First-principles data

| formula | space group | experimental value | method | mean atomic volume [Å3/atom] |
|---|---|---|---|---|
| ScMgAl | P6̄2m, no. 189 | - | DFT-r2SCAN | 21.1 |
| CsRbTe2 | P4/mmm | - | DFT-r2SCAN | 43.7 |
| LiCrMoO₄ | C222₁, no. 20 | - | r2SCAN+U | 11.0 |
| Tl₂CuScBr₆ | Fm3̄m, no. 225 | - | r2SCAN+rVV10 | 28.5 |
| SrPtGe | Pnma, no. 62 | - | DFT-r2SCAN | 21.6 |
| CoFe3Sc2O9 | Cm | - | r2SCAN+U | 11.0 |
| ZrTi₂S₆ | P2₁/m, no. 11 | - | r2SCAN+rVV10 | 20.5 |
| Mg₃ZnS₄ | Cmmm, no. 65 | - | r2SCANh | 17.2 |
| KTlO₂ | I4̄2d, no. 122 | - | DFT-r2SCAN | 18.7 |
| CoMnIn₂O₆ | R3, no. 146 | - | r2SCAN+U | 11.1 |
| LaAgPb | P6₃mc, no. 186 | - | DFT-r2SCAN | 27.6 |
| caesium superoxide (CsO₂) | Pnma, no. 62 | CsO2 (I4/mmm): volume 24.55 Å³/atom (diffraction) | r2SCAN+U | 23.7 |
| YFe₅PS₃ | Pm, no. 6 | - | DFT-r2SCAN | 16.0 |
| SrBiSbO₆ | P312, no. 149 | - | DFT-r2SCAN | 15.3 |
| LaSeS | C2/m, no. 12 | - | DFT-r2SCAN | 28.0 |
| Ta₃V₂WSi | Cmm2, no. 35 | - | DFT-r2SCAN | 15.6 |
| Gd₂OsB₆ | Pmma, no. 51 | - | DFT-PBE | 11.0 |
| Cs₂NiI₆ | Fm3̄m, no. 225 | - | r2SCAN+rVV10 | 38.6 |
| calcium tungsten oxide (CaWO₄) | P2/c, no. 13 | CaWO4 (I41/a): volume 13.03 Å³/atom (diffraction) | r2SCAN+U | 12.8 |
| LaOsSbO | P4/nmm, no. 129 | - | DFT-r2SCAN | 20.1 |
| zinc metaborate (ZnB₂O₄) | I4̄, no. 82 | - | DFT-PBE | 8.5 |
| Na₃AgS₂ | Ibam, no. 72 | volume 23.06 Å³/atom (diffraction) | DFT-PBE | 23.8 |
| BaAlBO₄ | F4̄3m, no. 216 | - | DFT-r2SCAN | 14.1 |
| rhodium(III) oxide hydroxide (RhO(OH)) | Pmn2₁, no. 31 | - | DFT-r2SCAN | 8.3 |
| Na2MnSn | P6/mmm | - | DFT-r2SCAN | 35.7 |
| Ag₂Fe₄Se₂S₅ | C2, no. 5 | - | DFT-r2SCAN | 22.2 |
| La₄CuHg₃ | P4/mmm, no. 123 | - | DFT-r2SCAN | 28.2 |
| KCrF₂ | I4/mcm, no. 140 | - | r2SCAN+U | 17.0 |
| NaCu2Mo2Cl9 | P-6 | - | DFT-r2SCAN | 23.7 |
| Bi₂B₂O₃Te₃ | P321, no. 150 | - | r2SCAN+rVV10 | 24.0 |
| K₂MnAuF₈ | C2/m, no. 12 | - | r2SCAN+U+rVV10 | 16.2 |
| YbC₆ | P6₃/mmc, no. 194 | - | DFT-r2SCAN | 10.2 |